EAM (force field) gives Ta2AgPdAl2 (space group C2/m) (remark: doubtful: it relaxed to a cell whose proportions differ from the given one's by over 8%; without LO-TO splitting) a highest optical phonon frequency at Γ of 424 cm⁻¹.
DFT-PBEsol predicts that Ga3NPAs (space group P3m1, no. 156) (remark: without LO-TO splitting) has a highest optical phonon frequency at Γ of 565 cm⁻¹.
DFT-PBEsol predicts that SnGePb4 (space group P3m1) (remark: without LO-TO splitting) has a highest optical phonon frequency at Γ of 220 cm⁻¹.
DFT-HSE06 predicts that MgBe2ZnS4 (space group P-42m, no. 111) (remark: without LO-TO splitting) has a highest optical phonon frequency at Γ of 566 cm⁻¹.
DFT-HSE06 predicts that CaAg2P (space group Cm, no. 8) (remark: without LO-TO splitting) has a highest optical phonon frequency at Γ of 330 cm⁻¹.
PET-MAD-S 1.6+D3(BJ) (machine-learned potential) gives In6PSb5 (space group C222) (+2.25% shear strain between [100] and [010]) (remark: without LO-TO splitting) a highest optical phonon frequency at Γ of 288 cm⁻¹.
DFT-PBEsol gives Rh2CuV (space group Fm-3m, no. 225) (remark: without LO-TO splitting) a highest optical phonon frequency at Γ of 237 cm⁻¹.
DFT-r2SCAN predicts that MgHfPtZn (space group F-43m, no. 216) ((001)-plane biaxial strain: +0.75%) (remark: without LO-TO splitting) has a highest optical phonon frequency at Γ of 275 cm⁻¹.
DFT-r2SCAN gives NbTi2Ru3 (space group P4/mmm, no. 123) (in the ZrTi2Ru3 lattice) (remark: without LO-TO splitting) a highest optical phonon frequency at Γ of 312 cm⁻¹.
DFT-r2SCAN gives NaLiAu2Pb2Te4 (space group P2, no. 3) (remark: without LO-TO splitting) a highest optical phonon frequency at Γ of 206 cm⁻¹.
DFT-r2SCAN gives silicon (space group C2/m, no. 12) (remark: without LO-TO splitting) a highest optical phonon frequency at Γ of 543 cm⁻¹. Experimentally, Si (diamond cubic, Fd-3m) has a highest zone-centre phonon of 520 cm⁻¹ (single crystal, micro-Raman).
DFT-r2SCAN predicts that InAl3Sb4 (space group P-43m, no. 215) (external pressure of 2 GPa) (remark: without LO-TO splitting) has a highest optical phonon frequency at Γ of 338 cm⁻¹.
DFT-PBEsol predicts that Ca2SbF (space group Pmmn, no. 59) (remark: without LO-TO splitting) has a highest optical phonon frequency at Γ of 274 cm⁻¹.
MACE-MPA-0 (machine-learned potential) predicts that TaCu2Al (space group P4mm, no. 99) (remark: without LO-TO splitting) has a highest optical phonon frequency at Γ of 288 cm⁻¹.
DFT-r2SCAN predicts that GaSc4N5 (space group Imm2, no. 44) (remark: without LO-TO splitting) has a highest optical phonon frequency at Γ of 661 cm⁻¹.
PET-OMAD-S (machine-learned potential) predicts that MgZnI2 (space group P6_3/mmc, no. 194) (remark: without LO-TO splitting) has a highest optical phonon frequency at Γ of 283 cm⁻¹.